Calculated properties

## Cu2O (cuprous oxide) in No. 224, +2.25% strain applied along the [111] axis
GGA-PBEsol results
remark: without LO-TO splitting
top optical phonon: 658 cm-1
measured: unstrained Cu2O (cuprite, Pn-3m): highest zone-centre phonon = 605 cm⁻¹ (single crystal, infrared reflectance with Kramers-Kronig transformation)

## HfTi2O in Cmmm
MACE-MPA-0 (machine-learned potential) results
remark: without LO-TO splitting
top optical phonon: 393 cm-1

## Ca4PbO5 in I4, on the lattice of Sr4PbO5
r2SCAN meta-GGA results
remark: without LO-TO splitting
top optical phonon: 352 cm-1

## B4 magnesium selenide, under biaxial strain of -0.75% in the (11-20) plane
r2SCAN meta-GGA results
remark: without LO-TO splitting
top optical phonon: 297 cm-1

## gamma titanium aluminide
AM05 results
remark: without LO-TO splitting
top optical phonon: 322 cm-1

## Ca3AlO in No. 221
r2SCAN meta-GGA results
remark: without LO-TO splitting
top optical phonon: 295 cm-1

## VIr in No. 51
r2SCAN meta-GGA results
remark: without LO-TO splitting
top optical phonon: 245 cm-1

## HfCuPd3Zn in No. 160, in the HfMn3CuZn lattice
r2SCAN meta-GGA results
remark: without LO-TO splitting
top optical phonon: 540 cm-1